Within r²SCAN+D3(BJ), gray Se (remark: without LO-TO splitting) is found to have a highest-frequency Γ mode without LO–TO splitting of 235 cm^-1. In the lab, it shows a highest zone-centre phonon of 237 cm⁻¹ (trigonal selenium, single crystal, A1, Raman).

Within r²SCAN+D3(BJ), LiO2Cl in Cmcm (at 2 GPa) (remark: without LO-TO splitting) is found to have a highest-frequency Γ mode without LO–TO splitting of 859 cm^-1.

Within HSE06, Ti4Fe in I4/m ((001) plane strained biaxially by +1.6%) (remark: without LO-TO splitting) is found to have a highest-frequency Γ mode without LO–TO splitting of 295 cm^-1.

zinc-blende ZnSe in F-43m (+1.5% uniaxial strain along [111]) was studied in PBEsol (remark: without LO-TO splitting), where its highest-frequency Γ mode without LO–TO splitting equals 208 cm^-1. In experiments on unstrained ZnSe (zinc blende, F-43m), the highest zone-centre phonon is 205 cm⁻¹ (powder, 300 K, Raman scattering).

wolframite-type NiMoO4 in P2/c (uniaxial strain ∥ [100]: -1.2%) was studied in PBEsol (remark: not the ground state; without LO-TO splitting), where its highest-frequency Γ mode without LO–TO splitting equals 789 cm^-1. In the lab, unstrained NiMoO4 (P2/c) shows a highest zone-centre phonon of 852 cm⁻¹ (polycrystal, 295 K, Raman spectroscopy).

SrAlB2O6 in R-3 (at the lattice parameters of SrInB2O6) was studied in MACE-MPA-0 (machine-learned potential) (remark: without LO-TO splitting), where its highest-frequency Γ mode without LO–TO splitting equals 1026 cm^-1.

Within PET-MAD-S 1.6 (machine-learned potential), Y2In3Ga3N8 in P3m1 (remark: without LO-TO splitting) is found to have a highest-frequency Γ mode without LO–TO splitting of 731 cm^-1.

Within r2SCAN, Rb2AgInF6 in Fm-3m (remark: without LO-TO splitting) is found to have a highest-frequency Γ mode without LO–TO splitting of 517 cm^-1.

Cu3Au-type Au3Li was studied in MACE-MPA-0 (machine-learned potential) (remark: without LO-TO splitting), where its highest-frequency Γ mode without LO–TO splitting equals 255 cm^-1.

NaAlO2 in I-42d (at the lattice parameters of NaGaO2) was studied in PET-OMat-S (machine-learned potential) (remark: without LO-TO splitting), where its highest-frequency Γ mode without LO–TO splitting equals 753 cm^-1.

KMgBi in P4/nmm (pressure: 4 GPa) was studied in LDA (remark: without LO-TO splitting), where its highest-frequency Γ mode without LO–TO splitting equals 281 cm^-1.

Within HSE06, CsLiGeF6 in P312 ((0001) plane strained biaxially by +1.5%) (remark: without LO-TO splitting) is found to have a highest-frequency Γ mode without LO–TO splitting of 611 cm^-1.

Within r2SCAN, Cd2Zn3S4Se in I-4m2 (remark: without LO-TO splitting) is found to have a highest-frequency Γ mode without LO–TO splitting of 316 cm^-1.

Within r2SCAN, Rh2PdZn3 in P4/mmm ((100) plane strained biaxially by -0.5%) (remark: without LO-TO splitting) is found to have a highest-frequency Γ mode without LO–TO splitting of 228 cm^-1.

ZrSe2Br2 in C2/m ((001) plane strained biaxially by -3.6%) was studied in HSE06+D3 (remark: without LO-TO splitting), where its highest-frequency Γ mode without LO–TO splitting equals 339 cm^-1.

ordered Mg0.75Zn0.25O in Pmm2 (pressure: 4 GPa) was studied in PBEsol (remark: without LO-TO splitting), where its highest-frequency Γ mode without LO–TO splitting equals 564 cm^-1.

Within SevenNet-l3i5 (machine-learned potential), MgCd2S2Te in P3m1 (remark: without LO-TO splitting) is found to have a highest-frequency Γ mode without LO–TO splitting of 284 cm^-1.

Within PET-OMAD-S+D3(BJ) (machine-learned potential), In7As6Sb in R3m (remark: without LO-TO splitting) is found to have a highest-frequency Γ mode without LO–TO splitting of 228 cm^-1.

Ba3MgO in Pm-3m ((001) plane strained biaxially by +2%) was studied in PBEsol (remark: without LO-TO splitting), where its highest-frequency Γ mode without LO–TO splitting equals 159 cm^-1.

Within r2SCAN, ordered HgS0.5Se0.25Te0.25 in I-42m (remark: without LO-TO splitting) is found to have a highest-frequency Γ mode without LO–TO splitting of 246 cm^-1.

CuSiPS in R3m was studied in PBEsol (remark: without LO-TO splitting), where its highest-frequency Γ mode without LO–TO splitting equals 561 cm^-1.

Within PBEsol, ordered Sr2Zn0.5Cd0.5Bi2 in Cm ((001) plane strained biaxially by +1.2%) (remark: without LO-TO splitting) is found to have a highest-frequency Γ mode without LO–TO splitting of 152 cm^-1.

ordered Ba0.25Sr0.75O in Pm-3m ((001) plane strained biaxially by +2%) was studied in r2SCAN (remark: without LO-TO splitting), where its highest-frequency Γ mode without LO–TO splitting equals 316 cm^-1.

KTaO3 in Pm-3m (started as Pm-3m) was studied in PBEsol (remark: without LO-TO splitting), where its highest-frequency Γ mode without LO–TO splitting equals 533 cm^-1. Experiment gives it a highest zone-centre phonon of 838 cm⁻¹ (cubic perovskite, 295 K, infrared reflectance).